crystal & symmetry & case & method & remark & result & experimental value \\
\hline
MgZr4Ag & P4/mmm & on the lattice of MgZr4Cu & PBEsol & - & ab-plane electron-phonon resistivity at 300 K 58.60 micro-ohm cm; phonon resistivity ρ$_{ph}$ parallel to c at T = 300 K 64.97 micro-ohm cm; total EPC strength λ 0.714; mean free path of electrons at 300 K 3.175 nm & - \\
Sn$_{3}$Ge$_{4}$C & P3m1 & at 6 GPa & GFN1-xTB (tight binding) & - & minimum optical phonon frequency ω$_{min}$ at the Γ point (imaginary modes negative) -39.71 1/cm & - \\
NiO & R$\bar{3}$m & uniaxially strained by -1% along [1$\bar{1}$00] & r2SCAN & - & ω$_{max}$(Γ) of the simulation cell 522.0 1/cm; largest single-site spin moment (m$_{max}$) 1.590 Bohr magnetons; strain energy 0.668 meV per atom; uniaxial stress (+ tensile, − compressive) -2.392 GPa & unstrained NiO (rhombohedral, R-3m): ordered moment 2 μB (for Ni, neutron diffraction) \\
SrGe$_{2}$Bi & P4/mmm & - & PBEsol & - & minimum optical phonon frequency ω$_{min}$ at the Γ point (imaginary modes negative) -61.22 1/cm & - \\
SnCdBa & Imm2 & - & HSE06 & - & density of electronic states g(E) within roughly 0.2 eV on either side of the Fermi level 0.134 states/eV per atom & - \\
NbTa$_{2}$ & I4/mmm & - & MS-PBEl & - & density of electronic states g(E) within roughly 0.2 eV on either side of the Fermi level 1.385 states/eV per atom; ⟨v$_{F}$⟩ 4.937 10⁵ m/s & - \\
Be$_{2}$LiNaSb$_{2}$ & P$\bar{3}$m1 & - & PET-OMAD-S (machine-learned potential) & without LO-TO splitting & highest optical phonon frequency at Γ 468 1/cm & - \\
Li2CdTi6C3 & Cm & - & PET-OMat-S (machine-learned potential) & - & speed of sound (shear waves, polycrystal) 3.023 km/s; θ$_{D}$ from the mean sound velocity 407.4 K & - \\
2H-WSe2 & P63/mmc & - & HSE06+D3 & - & theoretical lowest direct bandgap 2.039 eV & smallest direct gap 1.73 eV (2H) \\
AgCuTl2Te4 & I-4 & on the lattice of AgCuIn2Te4 & HISS+SOC & doubtful: the gap is so narrow that the bands may be crossed or inverted & theoretical lowest direct bandgap 0.087 eV & - \\
CdZnSe2 & R3m & +2% biaxial strain in the (0001) plane & DD-RSH-CAM & - & theoretical lowest direct bandgap 1.945 eV & unstrained CdZnSe2 (alloy, F-43m): band gap 2.1 eV (experimental value quoted from Adachi's 2009 compilation) \\
AlPt$_{2}$CdBa & I$\bar{4}$m2 & - & r2SCAN+D3(BJ)-ATM & - & formation energy per atom -0.73 eV per atom & - \\
Zn$_{2}$Ti & P$\bar{3}$m1 & lattice parameters set to ScZn$_{2}$ values & r2SCAN & - & mean distance to the closest neighbouring atom 2.767 Å; average distance from the Ti site to its 14 nearest neighbors 2.979 Å & - \\
K$_{4}$IBrCl$_{2}$F$_{4}$ & Amm2 & - & PBEsol & - & longitudinal wave velocity of the polycrystalline aggregate 2.959 km/s; speed of sound (shear waves, polycrystal) 1.200 km/s; θ$_{D}$ from the mean sound velocity 141.0 K & - \\
Rh$_{6}$La$_{2}$BC & Fm$\bar{3}$m & - & PBEsol+SOC & - & theoretical band-gap energy 0.00 eV & - \\
ZnHgMg$_{2}$S$_{4}$ & P3m1 & - & PBEsol & - & minimum optical phonon frequency ω$_{min}$ at the Γ point (imaginary modes negative) 29.21 1/cm & - \\
Ag5BrI4 & I4/mmm & - & PET-MAD-S 1.6 (machine-learned potential) & - & Voigt–Reuss–Hill shear modulus 10.54 GPa; modulus of elasticity (Hill average) 28.81 GPa; elastic stiffness coefficient c$_{11}$ 50.15 GPa; elastic stiffness coefficient c$_{12}$ 29.78 GPa; elastic stiffness coefficient c$_{13}$ 26.88 GPa; elastic stiffness coefficient c$_{33}$ 56.31 GPa & - \\
Zr2MoAu & Fm-3m & - & HSE06 & - & minimum optical phonon frequency ω$_{min}$ at the Γ point (imaginary modes negative) 127.3 1/cm & - \\
PtRaBr$_{6}$ & R$\bar{3}$m & - & PBEsol & - & formation energy per atom -1.14 eV per atom & - \\
K$_{4}$Na$_{2}$PBi & P$\bar{6}$m2 & - & HSE06 & - & minimum optical phonon frequency ω$_{min}$ at the Γ point (imaginary modes negative) 48.67 1/cm & - \\
Au$_{2}$TiHf & P4mm & (001) biaxial strain, ε = -2.25% & PET-MAD-S 1.6 (machine-learned potential) & without LO-TO splitting & highest optical phonon frequency at Γ 245 1/cm & - \\
Zn$_{2}$Cd$_{4}$Ca & I4/mmm & - & PBEsol & - & density of electronic states g(E) within roughly 0.2 eV on either side of the Fermi level 0.291 states/eV per atom & - \\
Co$_{5}$Ti & P$\bar{6}$2m & - & PBEsol & - & minimum optical phonon frequency ω$_{min}$ at the Γ point (imaginary modes negative) 162.1 1/cm & - \\
ThCa$_{2}$Te$_{2}$S$_{2}$ & Cmmm & - & r2SCAN & - & formation energy per atom -1.97 eV per atom & - \\
GaZn$_{3}$Ba & I4mm & - & HSE06 & - & theoretical band-gap energy 0.00 eV & - \\
GaAl$_{3}$Zn$_{4}$As$_{4}$O$_{4}$ & P1 & - & HSE06 & - & average volume per atom 16.6 A^3/atom & - \\
ZrGeSb & P4/nmm & +1% uniaxial strain along [001] & r2SCAN & - & a 3.816 Å; unit-cell edge length c 8.783 Å; density 7.418 g/cm^3; mean distance to the closest neighbouring atom 2.856 Å; d$_{min}$(Ge–first shell) 2.698 Å; largest Ge–ligand distance in the first coordination shell 2.902 Å & - \\
AlCuRu$_{2}$ & Pmmm & lattice parameters set to Pt$_{2}$CuAl values & HSE06 & - & density of electronic states g(E) within roughly 0.2 eV on either side of the Fermi level 0.855 states/eV per atom; ⟨v$_{F}$⟩ 4.320 10⁵ m/s & - \\
Al$_{2}$GaIn$_{2}$Sb$_{5}$ & R3m & at 1 GPa & PBEsol & - & minimum optical phonon frequency ω$_{min}$ at the Γ point (imaginary modes negative) 26.42 1/cm & - \\
LaBr$_{2}$Cl & Cmcm & - & HISS & - & Voigt–Reuss–Hill shear modulus 6.56 GPa; modulus of elasticity (Hill average) 16.50 GPa; ω$_{max}$(Γ) of the simulation cell 230.7 1/cm; Poisson's ratio ν$_{H}$ in the Hill approximation 0.258; longitudinal wave velocity of the polycrystalline aggregate 2.189 km/s; speed of sound (shear waves, polycrystal) 1.251 km/s & - \\
ZrTi2AgN & P4/mmm & - & r2SCAN & - & density of electronic states g(E) within roughly 0.2 eV on either side of the Fermi level 0.791 states/eV per atom & - \\
Ag2ZrCl6 & R-3 & - & r2SCAN+D3(BJ) & doubtful & electron band mass 1.66 m₀ & - \\